| Crystal | Symmetry | Case | Functional | Result | observed |
|---|---|---|---|---|---|
| SiS2 | P63/mmc | - | rSCAN | calculated VBM–CBM gap 0.00 eV | - |
| MnCoAlSi | F-43m | +1.5% uniaxial strain along [111] | DFT (PBE) | atomic volume 11.3 Å³ per atom | - |
| lithium niobate-type TiFeO3 | - | on the lattice of ScFeO3 | DFT (PBEsol) | density of states N(E) averaged over approximately EF ± 0.2 eV 0.471 states/eV per atom | - |
| δ-TiH2 | Fm-3m | -1.5% biaxial strain in the (110) plane | PET-OMat-S (machine-learned potential) | atomic volume 7.2 Å³ per atom | unstrained TiH2 (Fm-3m): volume 7.42 Å³/atom (diffraction) |